{"compound": "PtRu", "space_group": "Pm3̄m, #221", "method": "rSCAN", "density of states within about 0.2 eV of the Fermi level [states/eV per atom]": 1.306, "mean Fermi velocity [10⁵ m/s]": 4.352}
{"compound": "CaLiSb", "space_group": "I4/mmm, #139", "method": "PBEsol", "volume [Å³/atom]": 25.4}
{"compound": "AgCuMnSiTe₄", "space_group": "I4̄, #82", "system": "on the lattice of CuAgHgSiTe4", "method": "HISS", "calculated band gap [eV]": 1.63}
{"compound": "MgNOY", "space_group": "P4/mmm, #123", "method": "LAK", "electron effective mass [m_e]": 0.34}
{"compound": "CaSn2", "space_group": "P-3m1", "system": "+4.5% uniaxial strain along [11-20], other dimensions held", "method": "r2SCAN", "lowest optical phonon at the zone centre (negative if imaginary) [cm⁻¹]": 108.4}
{"compound": "GaHg₂NaTe₄", "space_group": "I4̄2m, #121", "system": "on the lattice of AgHg2GaTe4", "method": "HSE06", "calculated band gap [eV]": 1.10}
{"compound": "BaPdAlGa", "space_group": "R3m", "method": "PET-MAD-S 1.6 (machine-learned potential)", "elastic constant C44 [GPa]": 17.07, "Poisson's ratio (Hill average)": 0.315, "longitudinal speed of sound in a polycrystal [km/s]": 4.064, "transverse speed of sound in a polycrystal [km/s]": 2.114, "elastic Debye temperature [K]": 240.3}
{"compound": "F₆Ge₂Ni", "space_group": "P3̄, #147", "method": "HSE06", "remark": "doubtful: it includes the strain energy of another functional's geometry", "formation energy [eV/atom]": -2.12}
{"compound": "HfZr2Co3Zn3In3", "space_group": "Imm2", "system": "+1.5% biaxial strain in the (001) plane, other dimensions held", "method": "r2SCAN", "energy relative to the unstrained cell [meV/atom]": 6.264, "mean in-plane stress, positive in tension [GPa]": 4.015}
{"compound": "ordered Mg₀.₇₅Zn₀.₂₅O", "space_group": "Pmmm, #47", "system": "at 16 GPa", "method": "PBEsol", "volume [Å³/atom]": 8.7}
{"compound": "FeSi", "space_group": "P6/mmm", "lab value": "FeSi (cubic, P213): highest zone-centre phonon = 466 cm⁻¹ (single crystal, 20 K, infrared reflectivity with Kramers-Kronig analysis)", "method": "HSE06", "remark": "doubtful; without LO-TO splitting", "highest zone-center phonon [cm-1]": 417}
{"compound": "B-Ta2O5", "space_group": "C2/c", "system": "-1% biaxial strain in the (001) plane", "lab value": "unstrained Ta2O5 (phase not stated): electronic permittivity = 4.84 (refractive index squared), refractive index = 2.27 (at 488 nm)", "method": "r2SCAN", "lowest optical phonon at the zone centre (negative if imaginary) [cm⁻¹]": 84.31, "mean electronic relative permittivity": 5.125, "long-wavelength refractive index (mean over directions)": 2.264}
{"compound": "MgFeO2", "space_group": "P4/mmm", "method": "r2SCAN", "volume [Å³/atom]": 9.6}
{"compound": "Ru₂Si₂Yb", "space_group": "I4/mmm, #139", "method": "TPSS", "density of states within about 0.4 eV of the Fermi level [states/eV per atom]": 0.417}
{"compound": "CaNiSi₂", "space_group": "R3̄m, #166", "method": "r2SCAN", "remark": "without LO-TO splitting", "highest zone-center phonon [cm-1]": 339}
{"compound": "ordered Al₀.₅In₀.₅P₀.₂₅As₀.₇₅", "space_group": "C2/m, #12", "system": "+3.6% biaxial strain in the (001) plane", "method": "HSE06", "calculated band gap [eV]": 0.00}
{"compound": "AlAu", "space_group": "P6̄m2, #187", "system": "1 + 1 superlattice", "lab value": "AlAu (monoclinic B31, P21/m): band gap = 0 eV (metallic, no gap)", "method": "WC", "calculated band gap [eV]": 0.00}
{"compound": "Al₃BInSb₅", "space_group": "R3m, #160", "method": "PBEsol", "formation energy [eV/atom]": 0.13}
{"compound": "zircon-type hafnium(IV) silicate", "lab value": "HfSiO4 (amorphous): band gap = 6.0 eV", "method": "RS-DDH", "calculated band gap [eV]": 8.11}
{"compound": "IrNiSn4", "space_group": "P4/mmm", "system": "on the lattice of CoNiSn4", "method": "HISS", "density of states within about 0.2 eV of the Fermi level [states/eV per atom]": 0.200}
{"compound": "HfCu3", "space_group": "Pm-3m", "method": "HSE06", "lowest optical phonon at the zone centre (negative if imaginary) [cm⁻¹]": 60.73}
{"compound": "TaNbP2", "space_group": "Pmm2", "system": "+1.5% biaxial strain in the (010) plane", "method": "HSE12s", "calculated band gap [eV]": 0.00}
{"compound": "CdInPSe", "space_group": "R3m, #160", "method": "evGW0@r2SCAN", "calculated smallest direct gap [eV]": 1.356}
{"compound": "PtAl4", "space_group": "R-3m", "system": "on the lattice of NiAl4", "method": "PBEsol", "lowest optical phonon at the zone centre (negative if imaginary) [cm⁻¹]": 91.75}
{"compound": "Pt3Ni2Cu", "space_group": "P4/mmm", "method": "vdW-DF-C09", "density of states within about 0.2 eV of the Fermi level [states/eV per atom]": 1.403, "spin polarisation near the Fermi level [%]": -28.70, "largest spin moment on one atom [μB]": 0.564}
{"compound": "AgAsCa₂", "space_group": "Fm3̄m, #225", "method": "r2SCAN+D3(BJ)", "volume [Å³/atom]": 23.4}
{"compound": "InZr₃", "space_group": "Pm3̄n, #223", "method": "PBEsol", "density of states within about 0.2 eV of the Fermi level [states/eV per atom]": 1.127, "shear modulus (Hill average) [GPa]": 53.91, "Young's modulus (Hill average) [GPa]": 138.3, "elastic constant C11 [GPa]": 203.6, "elastic constant C12 [GPa]": 57.64, "elastic constant C44 [GPa]": 43.93}
{"compound": "Bi₂Ga₄GeSe", "space_group": "I4̄2m, #121", "method": "r2SCAN", "remark": "without LO-TO splitting", "highest zone-center phonon [cm-1]": 250}
{"compound": "GePb₂SSe₂", "space_group": "I4mm, #107", "method": "HSE06", "formation energy [eV/atom]": -0.42}
{"compound": "Ta₃W", "space_group": "Cmmm, #65", "method": "EAM (force field)", "remark": "without LO-TO splitting", "highest zone-center phonon [cm-1]": 187}
{"compound": "In3Al3P5Bi", "space_group": "P3m1", "method": "LDA", "density of states within about 0.4 eV of the Fermi level [states/eV per atom]": 0.142}
{"compound": "CuI₂Rb₃", "space_group": "Immm, #71", "method": "PET-MAD-S 1.6 (machine-learned potential)", "volume [Å³/atom]": 48.3}